With r2SCAN, we obtain for Pb3CdSe4 (C2/m) a volume of 27.8 Å3/atom.

With r2SCAN, we obtain for CdHg2Zn2Te5 (I-4m2) a direction-averaged hole mass mh (harmonic mean) of 0.122 m_0.

With HISS, we obtain for Sn7Ge6Pb3 (Pm) a calculated band-gap energy of 0.00 eV.

Calculations on TaV3Ge2C2 (P3m1) with HSE06 yield an E_f of -0.58 eV per atom.

With HSE06, we obtain for MgZn3TeSe3 (Pm) a minimum optical phonon frequency ω_min at the Γ point (imaginary modes negative) of 53.47 cm-1.

Calculations on Cs2Te (Fm-3m) with PET-OMat-S+D3(BJ) (machine-learned potential) yield a volume of 58.2 Å3/atom.

With Stillinger-Weber (force field), we obtain for Hg3Zn2Se5 (Imm2) a bulk modulus B of 57 GPa.

With r2SCAN, we obtain for LaSc2Ga2 (I4/mmm) a minimum optical phonon frequency ω_min at the Γ point (imaginary modes negative) of 108.6 cm-1.

With HISS+SOC, we obtain for YVO4 (I41/amd) (+4.5% shear strain between [001] and [100]) (remark: without LO-TO splitting) a highest optical phonon frequency at Γ of 974 cm-1. As measured, unstrained YVO4 (I41/amd) has a highest zone-centre phonon of 890 cm⁻¹ (spontaneous Raman).

With r2SCAN, we obtain for Be2Zn3CdSe2Te4 (C2) a calculated minimum direct band gap of 1.784 eV.

With PET-MAD-S 1.6 (machine-learned potential), we obtain for KGaSi (P-6m2) a minimum optical phonon frequency ω_min at the Γ point (imaginary modes negative) of 107.6 cm-1.

With r2SCAN, we obtain for LiCa2AsO (P4/mmm) an effective mass of electrons of 0.24 m_0.